First-principles data

Task: estimate the MEAM (force field) result for FeCo$_{7}$ (P$\bar{6}$m2).
Answer: softest optical mode frequency at q = 0 (negative if unstable) 125.6 cm^-1

Q: What does r2SCAN+rVV10 give for C$_{16}$H$_{14}$IN$_{3}$S$_{2}$ (P1)?
A: The heat of formation is 0.01 eV per atom.

When Y2O3 (Ia-3) is measured, the Poisson's ratio is 0.307 (single crystal, Brillouin scattering), the longitudinal speed of sound is 6.876 km/s (polycrystal, 99.99% dense, ultrasonic pulse-echo), the transverse speed of sound is 3.67 km/s (polycrystal, 99.99% dense, ultrasonic pulse-echo) and the Debye temperature is 460 K (approximate).
Q: What does HSE06 give for hexagonal yttrium oxide (P$\bar{3}$m1)?
A: The elastic stiffness c33 is 184.7 GPa, the elastic stiffness c44 is 86.69 GPa, the VRH Poisson's ratio is 0.352, the aggregate compressional wave velocity V$_{P}$ is 6.250 km/s, the speed of sound (shear waves, polycrystal) is 2.987 km/s and the Debye temperature (elastic) is 420.5 K.

Task: estimate the PBEsol result for Fe2Ni3Cu (P4/mmm) (-0.75% biaxial strain in the (110) plane).
Answer: DOS within ~0.2 eV of E$_{F}$ 0.744 states/eV per atom, spin polarization near E$_{F}$ -39.32 %, highest spin moment of any atom 2.511 μ_B, strain-induced change in total energy 0.896 meV atom⁻¹ and mean in-plane stress σ$_{∥}$ (positive = tensile) -1.783 GPa